First-principles data

HSE06 hybrid DFT predicts that antisite Hg on the Se sublattice (HgSe) in MgHgSe2 (P3m1) (remark: further charges may be stable) has a (0/+2) level relative to the valence band maximum of 1.08 eV and a (0/+2) level's depth below the conduction band minimum of 0.06 eV.
r²SCAN with HSE06 band edges gives Ti-site La (LaTi) in tetragonal barium metatitanate (P4mm) (remark: further charges may be stable; By its imaginary polar vibration the perfect crystal would distort at 0 K, and these numbers are for the undistorted form) an unpaired-electron count n_unp at a net charge of 0 of 1 and an unpaired-electron count n_unp at a net charge of -1 of 0.00.
r²SCAN+rVV10 gives the (001) facet of GeVTe3 (P-1) (outermost layer 3 Te, subsurface Ge) an electron work function of 5.28 eV.
HSE06 hybrid DFT gives Ga-site Mg (MgGa) in sodium metagallate (Pna2_1) (remark: further charges may be stable) a (+1/+2) level relative to the valence band maximum of 0.12 eV, a (+1/+2) level's depth below the conduction band minimum of 4.54 eV, a (0/+1) level relative to the valence band maximum of 0.70 eV, a (0/+1) level's depth below the conduction band minimum of 3.95 eV, a (−1/0) level relative to the valence band maximum of 1.22 eV and a (−1/0) level's depth below the conduction band minimum of 3.44 eV.
r2SCAN meta-GGA predicts that the (001) surface of Ba2Cd(HPO4)2(H2PO4)2 (P21/c) (ending in O (out of BaO) over 2 H, from the bulk band edges) has an ionisation energy of 8.50 eV.
r2SCAN meta-GGA predicts that Va_Sc-mediated Sn_Sc diffusion in bixbyite scandium sesquioxide (2- charge state) (remark: this method missed its lab check) has an activation energy for 3D migration of 2.79 eV.
DD-RSH-CAM predicts that Mg-site vanadium in AgMg2AlTe4 (I-42m) has a (0/+1) level relative to the valence band maximum of 0.26 eV and a (0/+1) level's depth below the conduction band minimum of 2.95 eV.
r²SCAN+rVV10 predicts that Ta2PdSe2S4 (C2/m) has an E_exfol of 22.2 meV/Å², a per-atom exfoliation energy of 76 meV per atom, a monolayer DOS at EF of 0.16 per eV per atom, a valence–conduction band overlap in the monolayer of 0.31 eV and a Φ_monolayer of 5.57 eV.
When PtTe (R-3m) is measured, the volume is 22.65 Å³/atom (diffraction). r²SCAN+rVV10 gives PtTe (R-3m) an average volume per atom of 22.9 A^3/atom.
DD-RSH-CAM predicts that the Ge self-interstitial (Ge_i) in CaIrO3-type magnesium metagermanate (remark: further charges may be stable) has a (+2/+4) level relative to the valence band maximum of 3.50 eV, a (+2/+4) level's depth below the conduction band minimum of 2.74 eV, a (0/+2) level relative to the valence band maximum of 5.03 eV and a (0/+2) level's depth below the conduction band minimum of 1.21 eV.
r2SCAN meta-GGA predicts that the (10-10) surface of HfZrAu2Ga2 (P-6m2) (ending in 2 Ga over HfZr and, on the other side, ending in 2 Au over HfZr) has a mean E_surf of 1.96 J m⁻² and a mean surface stress (fxx + fyy)/2 (tension positive) of 3.4 N/m.
r2SCAN meta-GGA predicts that the (101) surface of Ba2ZnF6 (I4/mmm) (ending in half a plane of F over Ba) has a displacement of surface fluorine atoms away from the middle of the slab of -0.15 Å.